DFT results

DFT-PBEsol gives In3GaAs2Sb2 in Fmm2, No. 42 an atomic volume of 30 Å³/atom. GFN1-xTB (tight binding) predicts that Ti4O5 in I4/m, No. 87 ((001) in-plane biaxial strain of -1%) has an atomic volume of 10 Å³/atom. DFT (r2SCAN) gives Zr3Ir2RhGa3 in P-62m an atomic volume of 17 Å³/atom. DFT-PBEsol gives Ga2Se2Te in I41md (-0.75% biaxial strain in the (001) plane) an atomic volume of 28 Å³/atom. Experiment gives unstrained Ga2Se2Te (I41md) a volume of 28.26 Å³/atom (diffraction). PET-OMAD-S (machine-learned potential) predicts that Hf2Si6C7Ge in R3m, No. 160 has an atomic volume of 13 Å³/atom. DFT-PBEsol gives K2SnCl4I2 in I4/mmm, No. 139 an atomic volume of 32 Å³/atom. hybrid DFT (HSE06) gives IrSbTe in P2_13, No. 198 ((111) in-plane biaxial strain of +2%) an atomic volume of 22 Å³/atom. vdW-DF-cx gives Pd4Cd3Al in I4/mmm, No. 139 an atomic volume of 16 Å³/atom.